Crystal  Symmetry  Functional  Remark  Volume per atom [A^3/atom]  expt.
tetragonal iridium copper oxide (Ir₂CuO₆)  P4₂/mnm  SevenNet-l3i5 (machine-learned potential)  -  10.8  -
orthorhombic Sn₅GeSi₆C₄  Fmm2  PBEsol  -  18.4  -
PtPd3Ni4  I4/mmm  PET-OMat-S (machine-learned potential)  -  13.2  -
monoclinic MgCd₂S₂Se  Cm  MACE-MPA-0 (machine-learned potential)  -  26.5  -
monoclinic Ba₂SrIn₂As₃P  Cm  HSE06  -  29.7  -
Lu2Zr2O7  C2/m  SevenNet-l3i5+D3(BJ) (machine-learned potential)  -  15.7  -
tetragonal nickel zinc arsenide (Ni₅Zn₂As)  I4/mmm  PET-OMat-S (machine-learned potential)  -  11.8  -
rhombohedral PdPt₃Te₃Se₅  R3  PBEsol  -  20.9  -
orthorhombic vanadium cobalt boride (VCo₂B₄)  Immm  PBEsol  -  7.6  -
TaNbTe8  P422  SCAN  -  29.7  -
triclinic PtTeSeS₃  P1  r²SCAN+D3(BJ)  -  22.8  -
rhombohedral cadmium tin oxide (CdSnO₃)  R3̄c  HSE06  -  12.3  -
triclinic niobium nickel palladium sulfide (Nb₄NiPdS₈)  P1̄  PBEsol  -  16.4  -
monoclinic thallium bismuth selenide (Tl₅BiSe₄)  C2/m  SevenNet-0 (machine-learned potential)  -  34.9  -
hexagonal calcium nickel antimonide (Ca₆NiSb₂)  P6̄2m  SevenNet-l3i5 (machine-learned potential)  -  30.5  -
tetragonal Ti₂MnRh₂AuAl₂  P4̄m2  PBEsol  -  14.0  -
orthorhombic yttrium manganese iron germanide (Y₂MnFe₃Ge₄)  C222  PBEsol  -  15.7  -
Mg4WTe3O16  C2  PET-OMat-S+D3(BJ) (machine-learned potential)  -  11.2  -
orthorhombic tungsten boride (W₂B₃)  Imm2  r2SCAN  -  9.7  -
Ti6CuTeSe  P-6  HSE06  -  16.4  -
In2Al2GaP4As  Imm2  PET-OMAD-S (machine-learned potential)  -  22.7  -
orthorhombic ordered GaP₀.₅As₀.₅  Pmc2₁  HSE06  -  21.6  -
SnHg3S4  P-43m  PBEsol  -  27.1  -
orthorhombic lanthanum yttrium bismuth antimonide (La₃Y₂Bi₄Sb)  Imm2  r2SCAN  -  34.4  -
monoclinic Fe-Pt-Au compound FePt₃Au₂  C2/m  SevenNet-l3i5 (machine-learned potential)  -  15.7  -
monoclinic HfTiSiGe  P2₁/m  PBEsol  -  16.2  -
hexagonal Nb-Au-Al compound NbAuAl  P6₃/mmc  MACE-MPA-0 (machine-learned potential)  -  16.8  -
monoclinic BiSb₃W₂O₁₂  Cm  PBEsol  -  13.7  -
monoclinic Sn₂Ge₃SiC₂  Pm  PBEsol  -  19.4  -
hexagonal La-Pt-Ni-In compound La₃Pt₂NiIn₃  P6̄2m  PET-OMat-S (machine-learned potential)  -  23.8  -
rhombohedral manganese zinc carbide (Mn₂ZnC)  R3̄m  r2SCAN  doubtful  11.3  -
C3NH5Br  P-1  r²SCAN+D3(BJ)  -  10.5  volume 10.66 Å³/atom (100 K, diffraction)